First-principles data

DFT (r2SCAN) run on LaTaO4 (lanthanum tantalate) (space group P2/c, #13) finished: optical dielectric constant = 4.34, min. optical phonon freq. (Γ point) = 102 1/cm, max. Gamma-point phonon frequency (incl. LO/TO splitting) = 812 1/cm; vs lab value: LaTaO4 (monoclinic P21/c): electronic permittivity = 4.63 (ceramic, 300 K, infrared reflectivity fit)
hybrid DFT (HSE06) run on MgZnNiO3 (magnesium zinc nickel oxide) (space group P3m1, #156) finished: optical dielectric constant = 3.96, min. optical phonon freq. (Γ point) = 134 1/cm, max. Gamma-point phonon frequency (incl. LO/TO splitting) = 666 1/cm
DFT (r2SCAN) run on O3SbY (space group P21/c, #14) finished: optical dielectric constant = 4.04, min. optical phonon freq. (Γ point) = 49 1/cm, max. Gamma-point phonon frequency (incl. LO/TO splitting) = 792 1/cm
DFT (r2SCAN) run on Ga2ZrO5 (gallium zirconium oxide) (space group Cmcm, #63) finished: optical dielectric constant = 3.90, min. optical phonon freq. (Γ point) = 30 1/cm, max. Gamma-point phonon frequency (incl. LO/TO splitting) = 828 1/cm
DFT (r2SCAN) run on O7Sb2Zr2 (space group C2/c, #15) finished: optical dielectric constant = 5.18, min. optical phonon freq. (Γ point) = -110 1/cm, max. Gamma-point phonon frequency (incl. LO/TO splitting) = 722 1/cm
DFT (r2SCAN) run on As2O8Ra3 (space group P-3m1, #164) finished: optical dielectric constant = 3.08, min. optical phonon freq. (Γ point) = 22 1/cm, max. Gamma-point phonon frequency (incl. LO/TO splitting) = 896 1/cm
DFT (r2SCAN) run on CeTh7O16 (cerium thorium oxide) (space group Fmmm, #69) finished: optical dielectric constant = 4.83, min. optical phonon freq. (Γ point) = 96 1/cm, max. Gamma-point phonon frequency (incl. LO/TO splitting) = 593 1/cm
DFT (r2SCAN) run on scheelite-type lead tungstate finished: optical dielectric constant = 4.57, min. optical phonon freq. (Γ point) = 59 1/cm, max. Gamma-point phonon frequency (incl. LO/TO splitting) = 918 1/cm; vs lab value: electronic permittivity = 4.3 (single crystal, in the basal plane, 293 K, infrared reflectivity oscillator fit)